compound & symmetry & case & functional & remark & result & measured \\
\hline
tetragonal Cu₃CdS₄ & P4mm, tetragonal & - & r2SCAN+rVV10 & - & DOS within ~0.2 eV of EF 0.300 states/eV per atom & - \\
tetragonal AgNaO & I4/mmm, tetragonal & - & r2SCAN & - & ΔHf -0.94 eV per atom & - \\
Cs5RbI6 & P-3m1 & - & HSE06@PBE & - & computed minimum vertical band gap 4.903 eV & - \\
monoclinic SnSiS₂Te₂ & Pm, monoclinic & - & PBE+D3(BJ) & - & DOS within ~0.2 eV of EF 0.374 states/eV per atom & - \\
InAlN2 & P3m1 & +1% biaxial strain in the (0001) plane & PBE & - & out-of-plane strain ε⊥ for the (0001) orientation -0.545 % & - \\
tetragonal VHfO₄ & P4̄m2, tetragonal & - & LDA+U & - & V/N 9.7 Å^3/atom & - \\
tetragonal Al₂SbAs & P4̄m2, tetragonal & - & PBE & - & reciprocal of the direction-averaged inverse hole effective mass 0.177 m₀; Voigt–Reuss–Hill shear modulus 33.55 GPa; polycrystalline Young's modulus (Hill) 84.10 GPa; elastic tensor component C11 107.7 GPa; elastic tensor component C12 21.71 GPa & - \\
Ba2BiNbO6 & P4/mmm & at 8 GPa & PW91 & - & DOS within ~0.2 eV of EF 0.122 states/eV per atom & - \\
rhombohedral V₅CN₄ & R3̄m, rhombohedral & at 6 GPa & PBEsol & - & V/N 8.4 Å^3/atom & - \\
monoclinic AuCsBr₂Cl & Cm, monoclinic & at 2 GPa & PBE & - & computed minimum vertical band gap 0.280 eV & - \\
rhombohedral ZnNiLa₂S₆ & R3̄, rhombohedral & at 2 GPa & PET-OMAD-S (machine-learned potential) & - & V/N 18.7 Å^3/atom & - \\
SrZn2N2 & P2/m & -1.6% uniaxial strain along [100] & PBEsol & - & V/N 14.4 Å^3/atom & - \\
rhombohedral AlInO₃ & R3c, rhombohedral & -0.75% uniaxial strain along [1-100] & PBEsol & - & reciprocal of the direction-averaged inverse hole effective mass 2.564 m₀; strain energy Es 0.586 meV per atom; axial stress under uniaxial loading (tensile positive) -2.246 GPa & - \\
CaIrO3-type Ga₂O₃ & - & - & PBEsol & - & ΔHf -1.71 eV per atom & Ga2O3 (β, C2/m): formation enthalpy = -260.3 kcal/mol, or -2.258 eV/atom (298 K) \\
rhombohedral SnGeSi₆ & R3m, rhombohedral & +3.6% biaxial strain in the (0001) plane & GFN1-xTB (tight binding) & - & strain energy Es 27.43 meV per atom; mean biaxial stress (tension positive) 5.018 GPa & - \\
tetragonal NbHfSr₂O₆ & P4/mmm, tetragonal & - & SevenNet-0 (machine-learned potential) & - & Voigt–Reuss–Hill shear modulus 71.96 GPa; polycrystalline Young's modulus (Hill) 187.9 GPa; elastic tensor component C11 303.5 GPa; elastic tensor component C12 85.74 GPa; elastic tensor component C13 91.12 GPa; elastic tensor component C33 305.0 GPa & - \\
A-type Y₂O₃ & - & +2% biaxial strain in the (10-10) plane & CHGNet 0.3.0 (machine-learned potential) & - & V/N 14.1 Å^3/atom & unstrained Y2O3 (Ia-3): volume = 14.87 Å³/atom (diffraction) \\
LaRh3Si2 & P6/mmm & - & PBEsol & doubtful & DOS within ~0.2 eV of EF 0.249 states/eV per atom & - \\
Au3Bi3In2Sn & P3m1 & - & PBE & - & a-axis lattice constant 4.827 Å; c lattice constant 12.26 Å; mass density 10.51 g/cm^3; mean NN distance 2.934 Å; d_min(Au–first shell) 2.833 Å; distance from gold to the furthest atom in its first coordination sphere 3.252 Å & - \\
SnGeBi₄Te₈ & - & nanosheet, +1% uniaxial strain along a shortest lattice vector & PBE & - & IP 4.10 eV & - \\
trigonal MoNbSSe₃ & P3m1, trigonal & - & LDA & - & DOS within ~0.2 eV of EF 0.466 states/eV per atom & - \\
orthorhombic Ru₂Hf₃N₅ & Immm, orthorhombic & - & PBE & - & V/N 11.1 Å^3/atom & - \\
4H-SiC & - & +0.8% biaxial strain in the (0001) plane & GFN1-xTB (tight binding) & - & V/N 11.4 Å^3/atom & unstrained SiC (R3m): volume = 10.33 Å³/atom (diffraction) \\
hexagonal Pb₃AgLa₅ & P6₃/mcm, hexagonal & +1.6% biaxial strain in the (10-10) plane & PBE & - & computed band gap 0.00 eV & - \\
B2 YTl & - & - & r2SCAN & - & DOS within ~0.2 eV of EF 0.650 states/eV per atom; average Fermi velocity 4.320 10⁵ m/s & - \\
monoclinic Ni₃TiSi₃Ge & Pm, monoclinic & on the lattice of TiPt3Si3Ge & PBE & - & mean NN distance 2.431 Å; mean first-shell distance at the Ni site 2.625 Å & - \\
In4Al2N3P3 & Cm & - & SCAN & - & DOS within ~0.4 eV of EF 0.089 states/eV per atom & - \\
trigonal Hf₃Sr₂BaO₉ & P3̄m1, trigonal & - & r2SCAN & - & computed minimum vertical band gap 4.511 eV & - \\
hexagonal GaN & P6₃/mmc, hexagonal & - & PBE & - & lowest q = 0 optical phonon frequency ν_opt (minus sign if imaginary) -44.68 1/cm; one-third of the trace of the high-frequency dielectric tensor 9.282 & GaN (wurtzite, P63mc): electronic permittivity = 5.4 \\
SiBiI & P3m1 & - & rev-vdW-DF2 & - & ΔHf 0.11 eV per atom & - \\
Cd6SeSTe4 & C222 & - & r2SCAN & - & mass density 5.541 g/cm^3; mean NN distance 2.716 Å; a-axis lattice constant 6.394 Å; b 19.00 Å; c lattice constant 6.393 Å; ⟨dNN⟩ (Cd site, 4-fold coordination) 2.763 Å & - \\
Fe & Fm-3m & - & LDA & doubtful & bulk modulus 351 GPa & Fe (phase not stated): bulk modulus = 170.7 GPa (140 K) \\